First-principles data

DFT-PBE run on TiCu (space group Pmma) finished: lowest zone-centre optic mode frequency (negative when imaginary) = 99.53 cm-1
DFT-PBEsol run on SnWO5 (space group Pmc2_1), uniaxially strained by -1% along [001] finished: cell volume per atom = 15.9 Å3/atom
MACE-MPA-0 (machine-learned potential) run on Heusler MnPd2Sb (space group Fm-3m), uniaxially strained by +1.6% along [001] finished: cell volume per atom = 17.0 Å3/atom [experimental value: unstrained MnPd2Sb (Fm-3m): volume 16.48 Å³/atom (diffraction)]
DFT-PBE run on Li3AlAs2Mo2O14 (space group P-1), uniaxially strained by +2.4% along [001] finished: cell length a = 5.252 Å, lattice parameter b = 5.453 Å, c lattice constant = 9.820 Å, density ρ = 3.935 g/cm3, nearest-neighbor distance averaged over all atoms = 1.801 Å, shortest center-to-vertex distance in the Li coordination polyhedron = 2.066 Å [experimental value: Li3AlAs2Mo2O14 (P-1): a = 5.213, b = 5.426, c = 9.474 Å (single crystal, 298 K, single-crystal X-ray diffraction, on the paper's own axes)]
DFT-r2SCAN run on V2H (space group C222), -0.8% biaxial strain in the (100) plane finished: cell volume per atom = 9.6 Å3/atom
HSE06@PBE run on Na2PtO2 (space group Immm), ε_biax = +1.2% in the (001) plane finished: calculated E_g (direct) = 3.335 eV
DFT-PBE run on ScAl7N8 (space group Pm) finished: Sc-site bond length averaged over the 4 nearest neighbours = 2.047 Å
rev-vdW-DF2 run on Sn2SeTe (space group Amm2), -3% biaxial strain in the (001) plane finished: cell volume per atom = 27.9 Å3/atom
DFT-PBE run on Na6CrP4 (space group P63mc) finished: ΔH_f = -0.36 eV/atom
DFT-HSE06 run on SiSn (space group P6_3mc), ε_biax = +0.5% in the (0001) plane finished: calculated E_g (direct) = 0.615 eV
PET-OMat-S+D3(BJ) (machine-learned potential) run on SrGaGeH (space group P3m1), ε_biax = -2% in the (10-10) plane (remark: without LO-TO splitting) finished: highest optical phonon frequency at Γ = 1183 cm-1
MACE-MPA-0+D3(BJ) (machine-learned potential) run on Cs2TeI6 (space group Fm-3m) finished: arithmetic mean of the Voigt and Reuss shear moduli = 6.03 GPa, VRH Young's modulus = 15.65 GPa, single-crystal elastic constant C11 = 18.02 GPa, single-crystal elastic constant C12 = 10.38 GPa, single-crystal elastic constant C44 = 8.19 GPa, Poisson's ratio (Voigt–Reuss–Hill average) = 0.298
HSE03 run on VO2 (vanadium(IV) oxide) (space group I4/m) finished: maximum local spin moment = 0.813 μ_B
DFT-PBEsol run on SnSi3O8 (space group C2) finished: ΔH_f = -2.50 eV/atom
DFT-PBE run on WV3Se2Te6 (space group P3m1) finished: density of states within about 0.4 eV of the Fermi energy = 0.503 states/eV per atom, spin polarization near E_F = -16.32 %, maximum local spin moment = 0.790 μ_B
DFT-PBE run on NbVNi6 (space group C2/m), uniaxially strained by +1% along [001] finished: density of states within about 0.2 eV of the Fermi energy = 0.533 states/eV per atom
DFT-PBEsol run on GeSi2N4 (space group Pm) finished: ΔH_f = -0.85 eV/atom
MACE-MPA-0 (machine-learned potential) run on YPbPS (space group P4/mmm), ε_biax = -4.5% in the (001) plane finished: lowest zone-centre optic mode frequency (negative when imaginary) = 27.86 cm-1
DFT-PBEsol run on cubic perovskite lead metastannate (space group Pm-3m) finished: arithmetic mean of the Voigt and Reuss shear moduli = 89.14 GPa, VRH Young's modulus = 225.0 GPa, single-crystal elastic constant C11 = 294.4 GPa, single-crystal elastic constant C12 = 89.36 GPa, single-crystal elastic constant C44 = 81.18 GPa
HSE06@PBE run on Hf2S3Se (space group P3m1) finished: calculated E_g (direct) = 2.290 eV
DFT-PBEsol run on tetragonal perovskite barium titanium oxide (remark: doubtful) finished: harmonic average of the effective mass of holes over crystal directions = 1.172 mₑ
mBJ run on GeC3O8 (space group C2) finished: harmonic average of the effective mass of holes over crystal directions = 2.748 mₑ
PET-OMAD-S (machine-learned potential) run on Pd5Hg (space group P3m1) finished: K_0 = 173 GPa
DFT-r2SCAN run on GeO (germanous oxide), two-dimensional structure finished: E_vac − E_VBM = 6.06 eV